First-principles data

With hybrid DFT (HSE06), we obtain for MgAl2GeN4 in Pmn21 a calculated band-gap energy of 4.87 eV.

Calculations on rock-salt ytterbium arsenide with DFT (r2SCAN) yield a calculated band-gap energy of 0.00 eV. In experiments on it, the band gap is 0 eV (a metal, no gap).